According to optPBE-vdW, NbPtAl in P$\bar{6}$2m has a mean density of states in a window of roughly ±0.2 eV centred on E$_F$ of 0.736 states/eV per atom. According to r²SCAN+rVV10, C$_{14}$H$_{24}$CoN$_2$O$_{15}$P$_4$ in C2/c (remark: doubtful) has an a-axis length of 17.38 Å, a unit cell dimension b of 17.51 Å and a c lattice constant of 7.358 Å. According to r²SCAN, TiNbPd4 in C2/m (on the lattice of TiVPd4) has a mean density of states in a window of roughly ±0.2 eV centred on E$_F$ of 0.666 states/eV per atom, a G$_H$ of 67.66 GPa, a Hill Young's modulus E$_H$ of 185.7 GPa, a Poisson's ratio from the Hill-averaged bulk and shear moduli of 0.372, an aggregate compressional wave velocity V$_P$ of 5.560 km/s and a polycrystalline shear wave velocity of 2.509 km/s. According to PBEsol, LaPtPb$_2$Si in I4mm has a softest optical mode frequency at q = 0 (negative if unstable) of 48.56 1/cm. At the SevenNet-l3i5 (machine-learned potential) level, CoPt3Ni4 in C2/m shows a V/N of 13.0 Å³/atom. According to r²SCAN, Cr$_2$InC in P6$_3$/mmc (remark: doubtful: the run may have ended in a false, metastable or unconverged electronic or spin state) has a formation energy per atom of 0.05 eV atom⁻¹. Measurements on unstrained WO3 (P6/mmm) find a volume of 14.99 Å³/atom (diffraction). According to HSE06, hexagonal tungsten(VI) oxide in P6/mmm (biaxial ε$_∥$ = +1%, (11$\bar{2}$0) plane) has a V/N of 15.1 Å³/atom. At the r²SCAN level, Zr$_3$Pd$_2$Ni$_2$P$_4$ in Pm shows an a-axis length of 6.461 Å, a unit cell dimension b of 3.768 Å, a c lattice constant of 7.143 Å, a theoretical density of 6.952 g/cm³, an average nearest-neighbour interatomic distance of 2.407 Å and a β (conventional cell) of 91.54 °. At the r²SCAN level, ordered AgGe$_{0.5}$Si$_{0.5}$Te$_2$ in Fmm2 shows a V/N of 30.7 Å³/atom. At the r²SCAN level, Sn$_2$C$_5$Si in Pmm2 shows a mean density of states in a window of roughly ±0.2 eV centred on E$_F$ of 0.227 states/eV per atom. At the TASK level, ZnBr$_3$ in C2 (remark: doubtful) shows an electron effective mass of 7.06 m_e. Experiment gives ZnAl2O4 (Fd-3m) a refractive index of 1.8 (gahnite, at 589 nm). According to HSE06, zinc aluminate spinel in Fd$\bar{3}$m has an absorption edge at α = 10 μm⁻¹ of 6.292 eV, a spectral reflectance at 589 nm of 7.686 %, a real refractive index (589 nm) of 1.767, an optical extinction coefficient at a wavelength of 589 nm of 0.000, a real refractive index (193 nm) of 2.010 and an optical extinction coefficient at a wavelength of 193 nm of 0.158.